1. CaMnSi [P4/nmm], +1.5% uniaxial strain along [001]: r2SCAN meta-GGA net magnetic moment 0.80 μB per atom
2. 1T-HfSe2 [P-3m1], +4.5% shear strain between [11-20] and [0001]: GW (G0W0 from PBE) calculated smallest direct gap 2.022 eV [measured: unstrained HfSe2 (1T, P-3m1): smallest direct gap = 2.02 eV (reflectivity)]
3. Li2TaNbSe6 [R-3]: SevenNet-l3i5 (machine-learned potential) formation energy -0.78 eV per atom
4. Ru$_{3}$Co [Pmm2]: MACE-MPA-0 (machine-learned potential) volume 13.2 Å³ per atom
5. manganese(II) chloride [C2/m], -3.6% biaxial strain in the (001) plane: rVV10 largest spin moment on one atom 4.299 μB, energy relative to the unstrained cell 14.61 meV/atom, mean in-plane stress, positive in tension -2.998 GPa
6. Ba$_{3}$Ti$_{2}$SnO$_{9}$ [Cm]: DFT (PBE) mean distance from the Ba site to its 8 nearest neighbours 2.866 Å
7. TiTaCSi [R3m]: PET-OMat-S (machine-learned potential) formation energy -0.59 eV per atom
8. Fe$_{2}$Ni [P$\bar{3}$m1], -3.6% biaxial strain in the (0001) plane: TPSS density of states within about 0.2 eV of the Fermi level 1.124 states/eV per atom, mean Fermi velocity 2.908 10⁵ m/s, spin polarisation near the Fermi level -58.41 %, largest spin moment on one atom 2.476 μB
9. CoNiSi$_{4}$ [R$\bar{3}$m], -2% biaxial strain in the (0001) plane: GFN1-xTB (tight binding) volume 14.0 Å³ per atom
10. L10 iron platinum [P4/mmm]: EAM (force field) lowest optical phonon at the zone centre (negative if imaginary) 160.7 cm⁻¹
11. WMoSe2Te2 [P3m1], +2.25% shear strain between [11-20] and [0001]: GLLB-SC calculated smallest direct gap 1.448 eV
12. Ga$_{3}$AlP$_{3}$As [Amm2], +2.4% uniaxial strain along [100]: PET-OMAD-S+D3(BJ) (machine-learned potential) energy relative to the unstrained cell 3.880 meV/atom, uniaxial stress, positive in tension 2.559 GPa
13. In$_{2}$PAs [P$\bar{4}$m2]: DFT (PBE) volume 28.0 Å³ per atom
14. MgCr2S4 [Fd-3m]: MACE-MPA-0 (machine-learned potential) volume 18.9 Å³ per atom
15. BaAgAs [P6$_{3}$/mmc], -3% biaxial strain in the (10-10) plane: DFT (PBEsol) energy relative to the unstrained cell 16.74 meV/atom, mean in-plane stress, positive in tension -3.479 GPa
16. AlB3N2As2 [Pmm2]: rVV10 volume 14.5 Å³ per atom